Relaxed structures from a DFT study of Mn on B's site in BAs (F-43m)

They can include metastable forms and reference structures, such as a clean host or a free molecule. Learned potentials proposed many of the starting structures, and made any amorphous part.

A periodic cell (As27B26Mn, charge +2, atomic moments summing to 2.7 μB), relaxed in DD-RSH-CAM:
54
Lattice="-7.1767 0 7.1767 0 7.1767 7.1767 -7.1767 7.1767 0" pbc="T T T"
B -2.434 2.411 0.035
B -4.768 4.741 0.035
B -2.389 0.006 2.39
B -4.785 2.393 2.392
B -0.038 2.415 2.446
B -7.176 4.787 2.391
B -2.409 4.769 2.414
B -4.765 7.137 2.445
As -3.606 3.573 3.6
As -5.998 5.968 3.604
As -8.385 8.36 3.604
B -2.398 2.389 4.787
B -0.043 4.748 4.782
B -9.576 4.778 4.806
B -4.788 4.783 4.788
B -2.429 7.136 4.781
B -7.186 7.169 4.8
B -4.8 9.557 4.807
As -6.007 3.645 5.994
As -8.379 5.977 5.989
As -3.61 5.97 5.991
As -10.713 8.35 5.995
As -5.995 8.361 5.989
As -8.387 10.744 5.991
Mn -6.223 0.956 6.251
B -7.207 4.788 7.208
B -2.391 4.788 7.167
B -9.57 7.147 7.208
B -4.799 7.171 7.186
B -11.929 9.606 7.212
B -7.186 9.555 7.186
As -8.387 3.583 8.387
As -10.773 5.966 8.387
As -5.993 5.978 8.374
As -8.379 8.362 8.373
As -3.605 8.359 8.377
As -5.998 10.749 8.377
As -10.746 10.787 8.399
As -8.389 13.139 8.389
As -13.09 8.442 8.578
B -4.804 4.783 9.574
B -7.202 7.154 9.568
B -9.572 9.552 9.573
As -5.997 8.359 10.708
As -8.401 10.784 10.742
As -10.746 13.13 10.742
As -8.385 5.97 10.768
As -10.769 8.375 10.778
As -13.16 10.764 10.781
B -7.226 9.597 11.928
B -11.936 14.308 11.927
As -8.57 8.456 13.082
As -13.078 12.959 13.085
As -10.775 10.756 13.162

A periodic cell (As27B26Mn, charge -2, atomic moments summing to 4.1 μB), relaxed in DD-RSH-CAM with forces of up to 0.13 eV/Å left:
54
Lattice="-7.1767 0 7.1767 0 7.1767 7.1767 -7.1767 7.1767 0" pbc="T T T"
B -7.184 4.756 2.428
B -9.599 7.169 2.43
As -3.588 3.59 3.576
As -5.985 5.986 3.577
As -8.367 8.369 3.577
B -9.573 4.781 4.792
B -4.787 4.79 4.792
B -7.176 7.178 4.797
B -9.565 9.566 4.792
As -5.986 3.587 5.976
As -8.372 5.981 5.974
As -3.583 5.986 5.975
As -10.769 8.369 5.975
As -5.98 8.374 5.974
As -8.366 10.768 5.976
B -7.177 4.787 7.186
B -9.569 7.176 7.186
B -4.783 7.18 7.186
B -11.933 9.6 7.193
B -7.175 9.568 7.187
B -9.596 11.932 7.193
As -10.764 10.766 8.348
As -8.37 3.584 8.361
As -10.771 5.982 8.362
As -5.981 5.983 8.368
As -8.371 8.373 8.368
As -3.581 8.373 8.362
As -5.982 10.772 8.361
As -13.024 8.508 8.516
As -8.505 13.025 8.515
B -9.565 4.789 9.569
B -11.93 7.186 9.607
B -7.176 7.178 9.58
B -14.345 9.6 9.605
B -9.569 9.569 9.58
B -4.787 9.567 9.569
B -11.96 11.963 9.58
As -8.37 5.983 10.763
As -10.761 8.353 10.762
As -5.982 8.372 10.763
As -13.178 10.769 10.762
As -8.351 10.763 10.762
As -10.768 13.179 10.762
B -9.597 7.196 11.939
B -7.194 9.6 11.942
B -14.335 11.932 11.942
B -11.932 14.336 11.939
B -11.956 9.575 11.969
As -8.517 8.522 13.008
As -13.011 13.011 13.008
As -10.764 10.766 13.168
Mn -7.176 7.178 14.348
B -9.595 9.597 14.345
B -11.934 11.935 14.345

A periodic cell (As27B26Mn, charge +3, atomic moments summing to 3.3 μB), relaxed in DD-RSH-CAM with forces of up to 0.14 eV/Å left:
54
Lattice="-7.1767 0 7.1767 0 7.1767 7.1767 -7.1767 7.1767 0" pbc="T T T"
B -2.435 2.415 0.041
B -4.766 4.74 0.042
B -2.381 0.028 2.377
B -4.784 2.393 2.399
B -0.043 2.417 2.438
B -7.157 4.791 2.382
B -2.405 4.774 2.41
B -4.765 7.133 2.436
As -3.599 3.58 3.597
As -5.994 5.972 3.613
As -8.382 8.365 3.613
B -2.403 2.392 4.784
B -0.042 4.746 4.771
B -9.578 4.775 4.807
B -4.786 4.778 4.785
B -2.43 7.138 4.77
B -7.187 7.169 4.799
B -4.794 9.563 4.799
As -6.005 3.647 6
As -8.38 5.977 5.989
As -3.617 5.978 5.983
As -10.713 8.351 6
As -5.99 8.365 5.985
As -8.38 10.736 5.983
Mn -6.237 0.942 6.247
B -2.373 4.806 7.126
B -7.207 4.791 7.207
B -9.568 7.146 7.207
B -4.8 7.173 7.183
B -11.926 9.608 7.199
B -7.184 9.552 7.183
As -8.387 3.588 8.386
As -10.769 5.966 8.386
As -5.99 5.98 8.375
As -8.378 8.363 8.374
As -3.613 8.365 8.375
As -5.992 10.739 8.377
As -10.746 10.786 8.42
As -8.44 13.086 8.448
As -13.088 8.446 8.597
B -4.805 4.787 9.574
B -7.204 7.151 9.565
B -9.569 9.55 9.575
As -5.998 8.359 10.706
As -8.383 5.971 10.77
As -10.773 8.371 10.777
As -13.163 10.76 10.78
As -8.405 10.78 10.753
As -10.751 13.122 10.754
B -7.209 9.597 11.927
B -11.936 14.326 11.925
As -8.591 8.465 13.079
As -13.074 12.935 13.085
As -10.776 10.755 13.172

A periodic cell (As27B26Mn), relaxed in DD-RSH-CAM:
54
Lattice="-7.1767 0 7.1767 0 7.1767 7.1767 -7.1767 7.1767 0" pbc="T T T"
Mn -7.168 7.186 0.078
B -2.412 0.018 2.426
B -4.78 2.399 2.4
B -7.164 4.766 2.425
As -3.581 3.596 3.59
As -5.975 5.991 3.591
As -8.362 8.379 3.591
B -7.176 2.417 4.777
B -9.562 4.792 4.793
B -4.78 4.795 4.794
B -11.938 7.183 4.777
B -7.169 7.185 4.795
B -9.557 9.576 4.794
As -5.979 3.598 5.98
As -8.367 5.987 5.982
As -3.582 5.993 5.98
As -10.755 8.377 5.98
As -5.972 8.382 5.982
As -8.359 10.773 5.98
B -9.586 2.427 7.172
B -4.755 2.423 7.168
B -11.927 4.767 7.172
B -7.168 4.794 7.186
B -2.404 4.772 7.169
B -9.56 7.185 7.186
B -4.777 7.185 7.186
B -7.169 9.576 7.186
As -8.367 3.597 8.37
As -10.756 5.985 8.37
As -5.973 5.989 8.376
As -8.365 8.38 8.376
As -3.582 8.385 8.37
As -10.757 10.774 8.368
As -5.971 10.773 8.369
As -13.036 8.492 8.487
As -8.476 13.058 8.487
B -7.173 2.429 9.602
B -9.557 4.795 9.577
B -11.925 7.177 9.603
B -7.169 7.185 9.579
B -9.559 9.576 9.579
B -11.954 11.971 9.579
As -8.363 5.989 10.771
As -10.75 8.373 10.775
As -5.975 8.38 10.77
As -13.158 10.779 10.774
As -8.356 10.768 10.773
As -10.764 13.174 10.774
B -9.574 7.189 11.955
B -11.953 9.579 11.97
B -14.337 11.955 11.954
As -8.451 8.47 13.085
As -13.061 13.079 13.085
As -10.757 10.773 13.165

A periodic cell (As27B26Mn, charge -1, atomic moments summing to 0.9 μB), relaxed in DD-RSH-CAM:
54
Lattice="-7.1767 0 7.1767 0 7.1767 7.1767 -7.1767 7.1767 0" pbc="T T T"
B -4.783 2.394 2.409
B -7.177 4.783 2.422
B -9.569 7.176 2.422
As -3.58 3.597 3.598
As -5.974 5.99 3.593
As -8.363 8.38 3.593
B -7.193 2.437 4.773
B -9.563 4.791 4.798
B -4.779 4.797 4.806
B -11.921 7.161 4.774
B -7.169 7.185 4.8
B -9.557 9.574 4.806
As -5.978 3.592 5.989
As -8.366 5.988 5.989
As -3.574 5.995 5.99
As -10.763 8.376 5.989
As -5.972 8.382 5.989
As -8.359 10.779 5.989
B -9.599 2.442 7.181
B -11.914 4.752 7.181
B -7.169 4.793 7.194
B -9.563 7.184 7.194
B -4.774 7.187 7.195
B -11.948 9.584 7.199
B -7.168 9.578 7.194
B -9.566 11.963 7.2
As -8.365 3.591 8.38
As -10.764 5.988 8.381
As -5.972 5.989 8.384
As -8.366 8.381 8.384
As -3.573 8.382 8.381
As -10.757 10.773 8.366
As -5.973 10.779 8.38
As -13.097 8.435 8.458
As -8.417 13.112 8.458
B -9.554 4.8 9.585
B -11.944 7.194 9.599
B -7.168 7.186 9.59
B -14.336 9.587 9.598
B -9.563 9.58 9.586
B -11.95 11.967 9.586
As -8.36 5.994 10.788
As -10.764 8.368 10.765
As -5.977 8.378 10.787
As -13.163 10.765 10.764
As -8.351 10.782 10.763
As -10.75 13.179 10.765
B -9.592 7.21 11.952
B -11.951 9.579 11.975
B -14.321 11.934 11.95
As -8.513 8.538 13.06
As -13 13.009 13.06
As -10.757 10.773 13.18
Mn -7.169 7.184 14.246

A periodic cell (As27B26Mn, charge -1, atomic moments summing to 3.4 μB), relaxed in DD-RSH-CAM with forces of up to 0.13 eV/Å left:
54
Lattice="-7.1767 0 7.1767 0 7.1767 7.1767 -7.1767 7.1767 0" pbc="T T T"
B -4.778 2.399 2.403
B -7.162 4.763 2.44
B -9.591 7.192 2.44
B -4.746 7.18 2.44
B -7.173 9.608 2.44
As -3.581 3.596 3.591
As -5.975 5.992 3.598
As -8.362 8.379 3.598
B -7.181 2.434 4.763
B -9.562 4.793 4.797
B -4.776 4.794 4.804
B -11.922 7.175 4.763
B -7.169 7.185 4.807
B -9.561 9.578 4.804
As -5.983 3.594 5.981
As -8.365 5.989 5.986
As -3.577 5.999 5.981
As -10.76 8.372 5.981
As -5.974 8.38 5.986
As -8.353 10.776 5.981
Mn -7.168 0.008 7.166
B -9.589 2.431 7.171
B -4.774 2.405 7.175
B -11.924 4.763 7.171
B -7.171 4.791 7.192
B -2.385 4.79 7.176
B -9.564 7.182 7.192
B -4.773 7.188 7.192
B -7.167 9.578 7.193
As -8.366 3.593 8.368
As -10.762 5.986 8.37
As -5.977 5.992 8.37
As -8.362 8.377 8.37
As -3.576 8.384 8.369
As -10.757 10.773 8.377
As -5.972 10.777 8.368
As -13.037 8.496 8.557
As -8.475 13.053 8.558
B -9.56 4.793 9.58
B -4.783 4.8 9.578
B -7.17 7.184 9.583
B -9.554 9.571 9.578
As -8.362 5.99 10.769
As -10.749 8.374 10.769
As -5.977 8.378 10.768
As -13.158 10.779 10.768
As -8.355 10.768 10.767
As -10.766 13.174 10.769
B -9.591 7.197 11.94
B -14.331 11.937 11.94
B -11.952 9.578 11.976
As -8.506 8.532 13.018
As -13.006 13.017 13.017
As -10.756 10.774 13.169

A periodic cell (As27B26Mn, charge +1, atomic moments summing to 1.5 μB), relaxed in DD-RSH-CAM:
54
Lattice="-7.1767 0 7.1767 0 7.1767 7.1767 -7.1767 7.1767 0" pbc="T T T"
Mn -7.164 7.239 0.121
B -2.414 0.074 2.421
B -4.771 2.452 2.385
B -7.15 4.809 2.42
As -3.574 3.647 3.575
As -5.971 6.043 3.585
As -8.354 8.427 3.585
B -4.763 0.075 4.766
B -2.375 2.449 4.776
B -7.148 2.458 4.765
B -9.556 4.84 4.791
B -4.772 4.844 4.776
B -7.162 7.235 4.786
As -5.971 3.656 5.967
As -8.358 6.039 5.975
As -3.583 6.043 5.966
As -10.74 8.427 5.966
As -5.966 8.431 5.975
As -8.353 10.814 5.967
B -4.739 2.482 7.135
B -2.409 4.811 7.135
B -9.571 2.467 7.177
B -11.932 4.828 7.177
B -7.161 4.845 7.175
B -9.553 7.235 7.174
B -4.771 7.235 7.174
B -7.163 9.626 7.175
As -8.356 3.65 8.36
As -10.745 6.039 8.36
As -5.967 6.041 8.363
As -8.357 8.429 8.363
As -3.579 8.431 8.36
As -10.751 10.823 8.371
As -5.968 10.821 8.36
As -12.973 8.601 8.514
As -8.527 13.046 8.513
B -7.174 2.485 9.597
B -9.553 4.842 9.562
B -4.777 4.848 9.569
B -11.91 7.219 9.598
B -7.162 7.235 9.563
B -9.548 9.621 9.569
As -8.358 6.037 10.747
As -5.966 8.433 10.746
As -10.738 8.431 10.775
As -13.146 10.836 10.775
As -8.355 10.81 10.774
As -10.764 13.216 10.775
B -7.176 4.836 11.943
B -9.562 7.218 11.942
B -11.945 9.63 11.968
As -8.452 8.526 13.045
As -13.052 13.124 13.048
As -10.751 10.824 13.164
